First-principles data

2H-niobium diselenide (P6_3/mmc), (0001) facet
functional: r2SCAN
electron work function: 5.59 eV
experiment: NbSe2 (P63/mmc): work function 5.9 eV